Simulation summary

- cotunnite (plumbous chloride): DFT (LDA) volume per atom 24.2 Å³/atom [expt.: volume = 25.91 Å³/atom (diffraction)]